DFT results

Au$_{2}$Nb$_{3}$ (space group I4/mmm), silicon dopant on a niobium site (next to 5 Au and 9 Nb), 3.7% Si doping by DFT-r2SCAN -> lattice parameter a 3.390 Å, lattice constant c 15.34 Å, avg. dopant–NN distance (14 neighbors) 3.020 Å, lattice volume change on a per-atom basis -0.344 %
Pt$_{2}$Mg (space group I4$_{1}$/amd), zinc dopant on a magnesium site, 1/8 substitution by DFT-r2SCAN -> lattice parameter a 3.913 Å, lattice constant c 23.94 Å, avg. dopant–NN distance (12 neighbors) 2.780 Å, lattice volume change on a per-atom basis -0.615 %
HfCo$_{2}$Si$_{2}$ (space group I4/mmm), lanthanum dopant on a hafnium site, 1/5 substitution by DFT-r2SCAN -> lattice parameter a 3.760 Å, lattice constant c 9.596 Å, avg. dopant–NN distance (16 neighbors) 3.008 Å, lattice volume change on a per-atom basis 3.809 %
W2Si (space group I4/mcm), Sn substituting for Si, 1 in 8 by DFT-r2SCAN -> lattice parameter a 6.002 Å, lattice constant c 4.946 Å, avg. dopant–NN distance (10 neighbors) 2.656 Å, lattice volume change on a per-atom basis 3.025 %
Pt$_{3}$Ir (space group Pm$\bar{3}$m), rhodium dopant on an iridium site, 1/8 substitution by DFT-r2SCAN -> lattice parameter a 3.914 Å, avg. dopant–NN distance (12 neighbors) 2.771 Å, lattice volume change on a per-atom basis -0.100 %
Pb$_{7}$S$_{2}$Se$_{5}$ (space group C2/m), iodine dopant on a sulfur site, 1/6 substitution by DFT-r2SCAN -> lattice parameter a 7.516 Å, unit cell dimension b 4.381 Å, lattice constant c 24.98 Å, avg. dopant–NN distance (6 neighbors) 3.328 Å, lattice volume change on a per-atom basis 2.118 %
anorpiment (As2S3) (space group P-1), Si substituting for As (site 1 of 4), 1 in 16 by rVV10 -> lattice parameter a 5.920 Å, unit cell dimension b 8.722 Å, lattice constant c 10.18 Å, avg. dopant–NN distance (3 neighbors) 2.173 Å, lattice volume change on a per-atom basis -0.336 %
SnCuPd$_{2}$ (space group P4/mmm) by DFT-r2SCAN -> lattice parameter a 3.999 Å, lattice constant c 3.839 Å
WMoNi2 (space group P4/mmm), V substituting for W, 1 in 8 by DFT-r2SCAN -> lattice parameter a 3.712 Å, lattice constant c 3.747 Å, avg. dopant–NN distance (12 neighbors) 2.615 Å, lattice volume change on a per-atom basis -0.668 %
Cu$_{3}$SbTe$_{4}$ (space group Fmm2) by DFT-PBEsol (remark: doubtful: the k-mesh, or the interpolation on it, may be too coarse) -> lattice parameter a 8.499 Å, unit cell dimension b 8.528 Å
AgMoFr$_{2}$Br$_{6}$ (space group Fm$\bar{3}$m), rubidium dopant on a francium site, 1/8 substitution by DFT-r2SCAN -> lattice parameter a 10.96 Å, avg. dopant–NN distance (12 neighbors) 3.832 Å, lattice volume change on a per-atom basis -0.528 %
AgY$_{4}$SeS$_{2}$ (space group P2/m), bromine dopant on a sulfur site (site 2 of 2), 1/8 substitution by DFT-r2SCAN -> lattice parameter a 7.024 Å, unit cell dimension b 3.964 Å, lattice constant c 7.084 Å, avg. dopant–NN distance (6 neighbors) 2.996 Å, lattice volume change on a per-atom basis 1.608 %
Cu$_{3}$Pd$_{2}$ (space group C2/m) by DFT-r2SCAN -> lattice parameter a 8.234 Å, unit cell dimension b 3.748 Å, lattice constant c 5.833 Å
LaSF (space group P4/nmm) by DFT-HSE06 -> lattice parameter a 4.039 Å, lattice constant c 6.984 Å [measured: a = 4.04, c = 6.97 Å (diffraction)]
MgCd2SSe2 (space group Cm), Bi substituting for Se (site 4 of 4), 1 in 12 by DFT-r2SCAN -> lattice parameter a 15.41 Å, unit cell dimension b 4.297 Å, lattice constant c 10.21 Å, avg. dopant–NN distance (4 neighbors) 2.822 Å, lattice volume change on a per-atom basis 1.521 %
Al$_{2}$CoRh (space group Fm$\bar{3}$m), gallium dopant on a cobalt site, 1/8 substitution by DFT-r2SCAN -> lattice parameter a 5.856 Å, avg. dopant–NN distance (8 neighbors) 2.613 Å, lattice volume change on a per-atom basis 1.952 %
silver aluminium selenide (space group P4$_{2}$/m), silicon dopant on an aluminum site, 1/8 substitution by DFT-r2SCAN -> lattice parameter a 6.243 Å, lattice constant c 6.143 Å, avg. dopant–NN distance (4 neighbors) 2.461 Å, lattice volume change on a per-atom basis -0.351 %
Cs$_{2}$SeS$_{2}$ (space group Cmc2$_{1}$) by DFT-HSE06 -> lattice parameter a 7.886 Å, unit cell dimension b 11.17 Å, lattice constant c 8.337 Å
Zn$_{5}$CdTe$_{6}$ (space group R3) by DFT-r2SCAN -> lattice parameter a 7.559 Å, lattice constant c 21.54 Å
GST124 (space group R3m), yttrium dopant on an antimony site (site 1 of 2), 1/8 substitution by r2SCAN+rVV10 -> lattice parameter a 4.226 Å, lattice constant c 43.18 Å, avg. dopant–NN distance (6 neighbors) 3.061 Å, lattice volume change on a per-atom basis 0.836 %
AlPt$_{4}$Sr$_{2}$Si$_{3}$ (space group C222), europium dopant on a strontium site, 1/6 substitution by DFT-PBEsol -> lattice parameter a 5.998 Å, unit cell dimension b 5.979 Å, lattice constant c 10.10 Å, avg. dopant–NN distance (16 neighbors) 3.250 Å, lattice volume change on a per-atom basis -0.627 %
Nb$_{2}$TiZrN$_{4}$ (space group P3m1) by DFT-r2SCAN -> lattice parameter a 3.014 Å, lattice constant c 10.89 Å, density 7.388 g/cc, average nearest-neighbor distance 2.183 Å, minimum interatomic distance 2.121 Å
AlCu$_{2}$PtSc$_{4}$ (space group R$\bar{3}$m), nickel dopant on a copper site, 1/8 substitution by DFT-r2SCAN -> lattice parameter a 4.631 Å, lattice constant c 22.92 Å, avg. dopant–NN distance (14 neighbors) 3.029 Å, lattice volume change on a per-atom basis -0.430 %
orthorhombic CaGe$_{2}$O$_{5}$, boron dopant on a germanium site (5-fold site), 1/8 substitution by DFT-r2SCAN -> lattice parameter a 7.179 Å, unit cell dimension b 8.476 Å, lattice constant c 5.753 Å, lattice volume change on a per-atom basis 0.818 %
Sn$_{2}$FeNb$_{6}$ (space group P31m), lead dopant on a tin site, 1/6 substitution by DFT-r2SCAN -> lattice parameter a 7.458 Å, lattice constant c 3.415 Å, avg. dopant–NN distance (9 neighbors) 2.905 Å, lattice volume change on a per-atom basis 0.472 %
Zn$_{3}$Ni$_{4}$Mn$_{2}$ (space group C2/m) by DFT-PBEsol -> lattice parameter a 7.713 Å, unit cell dimension b 3.680 Å, lattice constant c 7.570 Å, density 8.600 g/cc, average nearest-neighbor distance 2.480 Å, β (conventional cell) 103.6 degrees
Cu$_{2}$MgSrSi$_{2}$ (space group C2/m) by DFT-PBEsol -> lattice parameter a 7.174 Å, unit cell dimension b 4.141 Å, lattice constant c 7.204 Å, density 4.581 g/cc, average nearest-neighbor distance 2.583 Å, Cu–neighbour distance averaged over the 3 closest atoms 2.404 Å
AlIn$_{4}$PAs$_{4}$ (space group Cm) by DFT-r2SCAN -> lattice parameter a 14.02 Å, unit cell dimension b 4.218 Å, lattice constant c 10.36 Å
GaZn$_{2}$Sc (space group P4/mmm) by DFT-r2SCAN -> lattice parameter a 4.003 Å, lattice constant c 4.102 Å
gallium(III) arsenide by DFT-r2SCAN -> lattice parameter a 5.669 Å [measured: a = 5.65 Å (unstrained)]
Cr$_{23}$C$_{6}$ (space group Fm$\bar{3}$m), germanium dopant on a chromium site (12-fold site), 1/23 substitution by DFT-r2SCAN -> lattice parameter a 10.51 Å, avg. dopant–NN distance (12 neighbors) 2.543 Å, lattice volume change on a per-atom basis 0.676 %
B-niobium(V) oxide by DFT-HSE06 -> lattice parameter a 12.74 Å, unit cell dimension b 4.890 Å, lattice constant c 5.577 Å [measured: a = 12.73 Å (crystal structure determination, on the paper's own axes)]